Computed values

InPdTi [P63/mmc]; HSE12; calculated band gap Eg 0.00 eV
Bi2TeSe2 [C2/m]; HSE06+D3(BJ); calculated band gap Eg 0.77 eV [measured: Bi2TeSe2 (alloy, R-3m): band gap = 0.25 eV (ARPES at 10-80 K)]
BiS2 [C2/m]; SCAN; calculated band gap Eg 1.24 eV [measured: optical gap = 1.1 eV (at an unstated temperature, by UV-Vis-NIR spectroscopy)]
TaNSe [R-3m], on the lattice of TaNS; rev-vdW-DF2; calculated band gap Eg 0.00 eV
GeHfO4 [Cmmm]; DD-PBE0; calculated band gap Eg 3.76 eV
NbTaK2O6 [Imm2], +1% biaxial strain in the (010) plane; HSE06; calculated band gap Eg 3.58 eV [measured: unstrained KTa0.5Nb0.5O3 (alloy): band gap = 3.6 eV]
Pt3Pd5Si4 [I-42m]; vdW-DF-cx; calculated band gap Eg 0.00 eV
Bi2BeCs4 [R-3m]; DD-RSH-CAM; calculated band gap Eg 1.65 eV
Au4Fr4Se3S [Imm2]; DD-RSH-CAM+SOC; calculated band gap Eg 3.23 eV
CaMnSe2O8 [C2/m], on the lattice of CaMnS2O8; HSE06; calculated band gap Eg 3.97 eV
RbSeO4 [P-1], on the lattice of KSeO4; HSE06; calculated band gap Eg 5.88 eV
VS [Pnma]; HISS; calculated band gap Eg 0.00 eV